[MACE-MPA-0 (machine-learned potential)] Mn2PtPd (space group Pmmm) (remark: not the ground state): bulk elastic modulus = 168 GPa
[MACE-MPA-0 (machine-learned potential)] Fe₂Co₂PdPtMnNi (space group R3m), at 6 GPa: mean atomic volume = 12.5 Å3/atom
[PBE+U] Gd₃O₄Br (space group Cmcm): formation energy per atom = -3.66 eV per atom
[GGA-PBEsol] FeCoB2 (space group P21/m), +4.5% uniaxial strain along [001] (remark: doubtful): strain energy Es = 10.74 meV atom⁻¹
[GGA-PBEsol] InGaSe2, sheet, on the lattice of InGaS2 (remark: doubtful): conduction band minimum below the vacuum level = 3.93 eV
[GGA-PBE] magnesium monoxide (space group Fm-3m), biaxial ε∥ = +0.8%, (111) plane: static dielectric constant ε0 = 11.2; vs experimental value: unstrained MgO (cubic, Fm-3m): static permittivity 9.65 (298 K)
[GGA-PBE] VFeCoZn (space group P-43m): highest spin moment of any atom = 0.000 μ_B
[DFT-LDA] SnGeO₂ (space group Cmc2₁): formation energy per atom = -1.22 eV per atom
[PBEsol+D3(BJ)] β-SbO2 (space group C2/c), +0.8% uniaxial strain along [001]: mean atomic volume = 12.6 Å3/atom; vs experimental value: unstrained SbO2 (C2/c): volume 12.66 Å³/atom (diffraction)
[GGA-PBE] IrCoNi₆Si₈ (space group Pm) (remark: doubtful: it includes the strain energy of another functional's geometry): formation energy per atom = -0.52 eV per atom
[GGA-PBEsol] dilead trioxide (space group Cmcm), [100] axis strained uniaxially by -2%: hole effective mass (harmonic mean over directions) = 1.199 m_e, strain energy Es = 3.967 meV atom⁻¹, uniaxial stress (tension positive) = -4.065 GPa
[GGA-PBE] ScLa₂AlO₆ (space group R3): lowest optical-branch frequency at the BZ center (negative for an imaginary mode) = 113.8 cm^-1